Simulation summary

DFT (r2SCAN) predicts that hexagonal LaPtInH2 (space group P63/mmc) has an atomic volume of 16.0 Å³ per atom.

DFT (r2SCAN) predicts that triclinic Tm7Ta8MoC16 (space group P-1) has an atomic volume of 12.4 Å³ per atom.

DFT (r2SCAN) gives tetragonal Sc3Ru2Zn (space group P4/mmm) an atomic volume of 17.1 Å³ per atom.

r²SCAN+D4 gives Bi3SbTe6 (space group R3m) an atomic volume of 34.9 Å³ per atom.

hybrid DFT (HSE06) gives rocksalt ScN an atomic volume of 11.3 Å³ per atom. Measurements on it find a volume of 11.39 Å³/atom (diffraction).

DFT (r2SCAN) gives orthorhombic SrAg2SnS4 (space group I222) an atomic volume of 24.0 Å³ per atom.

DFT (r2SCAN) predicts that Eu2MgGa3 (space group Cm) has an atomic volume of 23.4 Å³ per atom.

DFT (r2SCAN) predicts that orthorhombic CaNi5B2 (space group Immm) has an atomic volume of 11.1 Å³ per atom.

HSEsol predicts that orthorhombic Ti3GeO8 (space group C222) has an atomic volume of 10.9 Å³ per atom.

r²SCAN+D4 predicts that monoclinic B16PoSe15 (space group Cm) has an atomic volume of 16.8 Å³ per atom.

r²SCAN0 predicts that Sr8Zr7RuO24 (space group P-1) has an atomic volume of 13.5 Å³ per atom.

DFT (r2SCAN) predicts that monoclinic Hf2CuAs (space group P21/m) has an atomic volume of 17.4 Å³ per atom.